First-principles data

indium monotelluride (InTe) (space group I4/mcm, tetragonal), point defect Se_Te, (001)-oriented, in-plane biaxial strain of +1%, 1 of 16 sites doped / DFT (PBE) (remark: doubtful: it includes the strain energy of another functional's geometry) / substitutional energy: -0.36 eV
Ti3CN2 (10-10) (space group P-3m1, trigonal), 7.8 Å thin film / DFT (PBE) (remark: doubtful: it includes the strain energy of another functional's geometry) / surface energy σ: 3.07 J/m²
Nb2W3Mo2 (1 0 0) (space group C2/m, monoclinic), 9.9 Å thin film / DFT (PBEsol) / average DOS within approximately ±0.2 eV of the Fermi level: 0.750 states/eV per atom
Ti7CN6 (space group R-3m, rhombohedral) / DFT (PBEsol) / a-axis length: 2.982 Å / c-axis length: 51.12 Å
Ta2SSe3 (space group P3m1, trigonal), point defect Br_Se (site 3 of 3), on 1 of 12 sublattice sites / r2SCAN+D3(BJ) / substitutional energy: -0.62 eV
In3Ga3Al2P8 (space group C2, monoclinic) / PET-OMat-S (machine-learned potential) / G_VRH: 40.30 GPa / aggregate Young's modulus Y (VRH): 101.6 GPa / highest Gamma-point phonon wavenumber of the calculated cell: 424.0 cm^-1 / formation energy referenced to the Pmm2 phases of Ga3AlP4 and In3AlP4: 6.589 meV/atom
Si3C2Ge (space group P2_1, monoclinic), point defect P_Ge, on 1 of 4 sublattice sites / DFT (PBEsol) / average DOS within approximately ±0.4 eV of the Fermi level: 0.185 states/eV per atom
TiVO4 (0 1 0) (space group Cmmm, orthorhombic), 13.2 Å thin film / vdW-DF2 / magnetic moment per atom: 0.17 μB per atom
SiGe (space group C2/c, monoclinic) / HSE06@PBE / computed energy gap: 1.05 eV; vs measured: Si0.5Ge0.5 (alloy, amorphous): optical gap 1.45 eV (film, hydrogenated a-Si,Ge:H, about 50 at.% Ge, glow discharge, Tauc plot)
cadmium hafnate (CdHfO3) (space group R32, rhombohedral) / DFT (PBE) / bulk elastic modulus: 139 GPa
ScGa3O6 (space group R3, rhombohedral), neutral point defect V_Ga (site 3 of 3), 40-atom simulation cell, with respect to the elemental phases / DFT (PBE) / defect formation enthalpy ΔH_f: 9.02 eV
GeBi2Se2Te2 (space group R3m, rhombohedral), neutral point defect Te_Se (6-fold site), supercell of 28 atoms / rev-vdW-DF2 / mean radial displacement of the defect's first coordination shell (positive outward): 0.094 Å / displacement d_max of the most displaced host atom: 0.169 Å
ZrTiO4 (space group I-4m2), (100) surface, 5.8 Å film / DFT (PBEsol) / surface energy σ: 0.80 J/m²
SnPtSe4 (space group P-3m1, trigonal), point defect Ga_Sn, on 1 of 4 sublattice sites / vdW-DF-C09 / average DOS within approximately ±0.4 eV of the Fermi level: 0.215 states/eV per atom
MoSeTe (space group P-3m1), Bi substituting for Se, 1 in 8 / DFT-LDA (remark: doubtful: it includes the strain energy of another functional's geometry) / substitutional energy: 2.00 eV
HfTa2C3 (space group C2/m), O substituting for C (site 1 of 2), 1 in 15 / DFT (PBE) / average DOS within approximately ±0.4 eV of the Fermi level: 0.280 states/eV per atom
WMo2CrN4 (space group P-3m1, trigonal), neutral point defect V_N (next to 3 Cr and 3 Mo), supercell of 32 atoms / DFT (PBE) / average DOS within approximately ±0.4 eV of the Fermi level: 0.491 states/eV per atom
PtNiGeSi (space group Pmc21), (010) surface, 5.9 Å film / DFT (PBEsol) / surface energy σ: 1.96 J/m²
InGa2AlSb4 (11-20) (space group R3m, rhombohedral), 11.0 Å thin film / r2SCAN+rVV10 / electron affinity χ: 4.05 eV
Y2ClF (space group R3m, rhombohedral) / PET-MAD-S 1.6 (machine-learned potential) / E_f: -2.22 eV/atom
TiMo (space group Cmmm) / PET-MAD-S 1.6 (machine-learned potential) / E_f: -0.10 eV/atom
polar orthorhombic zirconia, point defect N_O (3-fold site), 6.25% N substitution / DFT (r2SCAN) / net spin magnetization integrated over the cell: 1 μB / largest local spin magnetic moment μ_spin: 0.554 μB
Cs2CdF4 (space group I4/mmm, tetragonal) / DFT (PBE) / elastic modulus C44: 9.48 GPa / Poisson's ratio (Hill): 0.314 / longitudinal sound speed in the polycrystalline material: 3.198 km/s / isotropic aggregate V_S: 1.664 km/s / Debye temperature Θ_D from the average sound velocity: 196.9 K
GeSi3O8 (space group C2, monoclinic) / DFT (PBEsol) / a-axis length: 7.096 Å / b-axis length: 7.090 Å / c-axis length: 6.989 Å
BaCdSbF (space group P4/nmm, tetragonal) / DFT (PBE) / a-axis length: 4.637 Å / c-axis length: 9.942 Å / mass density: 6.068 g/cm^3 / ⟨d_NN⟩: 2.835 Å / shortest interatomic distance d_min: 2.714 Å; vs measured: a = 4.579 Å (single crystal, 200 K, single-crystal diffraction)
BiSbSeTe2 (space group C2/m), sheet, 2 layers / HSE06@PBE / computed minimum direct band gap: 0.869 eV
Cd4Se3S (space group P-43m, cubic), neutral point defect V_Se, supercell of 32 atoms / revTPSS / computed maximum gap around the Fermi energy: 1.659 eV / computed energy separation between the highest filled and lowest empty states: 1.659 eV
CdIn2Se3S (space group P1, triclinic) / hybrid DFT (HSE06) / computed energy gap: 2.01 eV
thortveitite (Sc2Si2O7) (space group C2/m), Sb substituting for Si, 1 in 6 / DFT (PBE) / net spin magnetization integrated over the cell: 1 μB / largest local spin magnetic moment μ_spin: 0.202 μB
Al4P3As (space group P-4m2), neutral P-on-Al antisite (next to 4 P), under +1.5% of biaxial strain in the (001) plane, 32-atom cell / DFT (r2SCAN) (remark: doubtful) / net spin magnetization integrated over the cell: 0.222 μB / largest local spin magnetic moment μ_spin: 0.027 μB
Pt3Al (space group I4/mcm), neutral Pt-on-Al antisite, 32-atom cell, Pt-rich / DFT (r2SCAN) / defect formation enthalpy ΔH_f: 0.97 eV
Li15Si4 (space group I-43d, cubic), neutral point defect V_Li (13-fold site), supercell of 38 atoms / DFT (PBEsol) / mean radial displacement of the defect's first coordination shell (positive outward): -0.049 Å / displacement d_max of the most displaced host atom: 0.408 Å